DFT results

C1 Mo1 N2 Nb2 (#187), (112̄0) slab, 7.4 Å slab by rev-vdW-DF2 => electron work function 4.38 eV
tantalum carbide, (110) surface slab, ca. 8 Å thick, outermost tantalum exchanged for titanium by GGA-PBEsol => electron work function 3.75 eV
C54 titanium disilicide, (001) slab, 10.7 Å slab by LDA => electron work function 3.70 eV [measured: TiSi2 (Fddd): work function 3.95 eV]
AgAl3, (11-20) film, about 10 Å thick by RPBE => electron work function 3.84 eV
B20 ruthenium monosilicide, (001) slab, 9.5 Å slab by GGA-PBEsol => electron work function 4.69 eV
Fe2O3 (R-3c), (10-11) surface, 5.8 Å film by r²SCAN (remark: doubtful) => electron work function 5.31 eV [measured: Fe2O3 (γ, spinel type, Fd-3m): work function 3.9 eV]
BaFe2PAs (I4mm), (100) surface, 5.8 Å film by GGA-PBE (remark: doubtful) => electron work function 3.66 eV
omega-phase titanium, (112̄0) slab, 4.6 Å slab by GGA-PBE => electron work function 3.84 eV [measured: Ti (P63/mmc): work function 4.33 eV]
C40 TaSi2 (P6222), (0001) surface, 13.2 Å film by r2SCAN+SOC => electron work function 4.23 eV [measured: TaSi2 (P6422): work function 4.75 eV]
TiVSi2 (Immm), (100) surface, 5.1 Å film by GGA-PBEsol => electron work function 4.15 eV
dinickel boride (#140), (100) slab, 4.9 Å slab by WC => electron work function 4.45 eV
L12-ordered Fe₃Pt, (111) slab, 8.6 Å slab by GGA-PBE => electron work function 4.82 eV
D0c Pt₃Al, (101) slab, 8.9 Å slab by GGA-PBEsol => electron work function 5.28 eV
Co1 Cu1 Si4 (#166), (112̄0) slab, 3.8 Å slab by GGA-PBE => electron work function 4.52 eV
Ag3 Au1, (0001) surface slab, ca. 9 Å thick, outermost silver exchanged for magnesium by GGA-PBE => electron work function 3.82 eV
Br1 Co1 S1 (#59), 2D slab, 1-layer by vdW-DF-cx => electron work function 5.50 eV